First-principles data

* RbK2TlI4 (space group P2/m): PBEsol V/N 43.8 Å3/atom
* monoclinic tetrachloroplumbane (space group C2/c), P = 4.5 GPa: r2SCAN+D3(BJ) V/N 24.2 Å3/atom [experimental value: PbCl4 (C2/c) at ambient pressure: volume = 30.40 Å³/atom (150 K, diffraction)]
* InGaAlP3 (space group Cm): r2SCAN V/N 22.0 Å3/atom
* triclinic In5SnBiSb2Te (space group P1): PBEsol V/N 35.8 Å3/atom